First-principles data

KLuAlTaO<sub>6</sub> (space group #99) | PBE | cell volume per atom: 12.0 A^3/atom
Ta<sub>3</sub>WC<sub>4</sub> (space group #10) | LDA | cell volume per atom: 10.6 A^3/atom
half-Heusler MnPdSb (space group #216) | SevenNet-l3i5 (machine-learned potential) | cell volume per atom: 20.3 A^3/atom [measured: volume 20.16 Å³/atom (diffraction)]
TaWMo<sub>2</sub>Se<sub>8</sub> (space group #25), +3% (010) biaxial strain | PBE+D3(BJ) | cell volume per atom: 21.1 A^3/atom
Pb<sub>3</sub>Ge<sub>8</sub>C (space group #6) | revTPSS | cell volume per atom: 24.8 A^3/atom
RuIr<sub>3</sub>Si<sub>8</sub> (space group #12) | PBEsol | cell volume per atom: 15.2 A^3/atom
Ga2AlP3 (space group P63mc) | PBEsol+D3(BJ) | cell volume per atom: 19.7 A^3/atom
In2ScN3 (space group Cmc21) | PET-OMAD-S+D3(BJ) (machine-learned potential) | cell volume per atom: 14.7 A^3/atom
Cd<sub>3</sub>In<sub>2</sub>SiO<sub>8</sub> (space group #8), -2% (100) biaxial strain | PBE | cell volume per atom: 13.4 A^3/atom
lutetium hexaboride (space group #221) | PBEsol | cell volume per atom: 9.6 A^3/atom
Fe8PtNi3 (space group P-3m1), -1.5% uniaxial strain along [0001] | PBEsol | cell volume per atom: 11.5 A^3/atom
ordered Sn<sub>0.25</sub>Ge<sub>0.5</sub>Si<sub>0.25</sub>O<sub>2</sub> (space group #12), +0.5% (001) biaxial strain | rigid-ion Morse (force field) | cell volume per atom: 9.8 A^3/atom
TaGe (space group I-4m2) | PET-OMat-S (machine-learned potential) | cell volume per atom: 18.2 A^3/atom
Pb4S3Se (space group R-3m), -4.5% biaxial strain in the (0001) plane | MACE-MPA-0 (machine-learned potential) | cell volume per atom: 26.8 A^3/atom
PtRu2CoSi4 (space group Pm) | SevenNet-0 (machine-learned potential) | cell volume per atom: 13.5 A^3/atom
Fe<sub>3</sub>Sn (space group #221) | PBE | cell volume per atom: 13.9 A^3/atom [measured: Fe3Sn (P63/mmc): volume 13.98 Å³/atom (diffraction)]
ordered HfS<sub>0.5</sub>Se<sub>0.5</sub>Te (space group #156), ordered P3m1 structure with 40% unlike-atom pairs | PBE+D3(BJ) | cell volume per atom: 25.8 A^3/atom
Hf3N2S3 (space group P-62m) | PET-OMAD-S (machine-learned potential) | cell volume per atom: 15.3 A^3/atom
KNbO3 (space group Pm-3m) | LAK | cell volume per atom: 13.3 A^3/atom [measured: KNbO3 (P4mm): volume 12.98 Å³/atom (diffraction)]
niobium mononitride (space group #225) | LDA | cell volume per atom: 10.4 A^3/atom [measured: volume 10.52 Å³/atom (diffraction)]
ordered Mg<sub>0.25</sub>Zn<sub>0.75</sub>O (space group #6) | PBE | cell volume per atom: 12.3 A^3/atom
SrFe<sub>2</sub>HfO<sub>6</sub> (space group #146), +1% (0001) biaxial strain | r2SCAN | cell volume per atom: 11.9 A^3/atom
CSiO<sub>4</sub> (space group #173) | PBE | cell volume per atom: 11.7 A^3/atom
PbSe (space group Cmcm), at 2 GPa | rev-vdW-DF2 | cell volume per atom: 27.3 A^3/atom [measured: PbSe (Fm-3m) at ambient pressure: volume 28.45 Å³/atom (120 K, diffraction)]
LiPO<sub>2</sub>H<sub>2</sub> (space group #12) | PBE+D3(BJ) | cell volume per atom: 12.0 A^3/atom [measured: volume 12.86 Å³/atom (293 K, diffraction)]
ordered Cd<sub>0.5</sub>Hg<sub>0.5</sub>Se (space group #156), uniaxial [1-100] strain of -0.75% | PBE | cell volume per atom: 30.3 A^3/atom
PdPtSn<sub>8</sub> (space group #21) | PET-MAD-S 1.6 (machine-learned potential) | cell volume per atom: 24.1 A^3/atom
zirconium dioxide (space group #12) | rigid-ion Morse (force field) | cell volume per atom: 15.1 A^3/atom [measured: ZrO2 (P21/c): volume 11.70 Å³/atom (diffraction)]
GeSi<sub>2</sub> (space group #12) | PET-OMat-S (machine-learned potential) | cell volume per atom: 21.4 A^3/atom
strontium gallium tantalate (space group #87) | PBE | cell volume per atom: 12.7 A^3/atom [measured: volume 12.27 Å³/atom (298 K, diffraction)]
YAlO3 (space group R-3c), -2.4% uniaxial strain along [0001] | PET-OMat-S (machine-learned potential) | cell volume per atom: 10.2 A^3/atom [measured: unstrained YAlO3 (P63/mmc): volume 12.34 Å³/atom (diffraction)]
ordered Hf<sub>0.5</sub>Zr<sub>0.5</sub>VW (space group #51) | PBEsol | cell volume per atom: 16.9 A^3/atom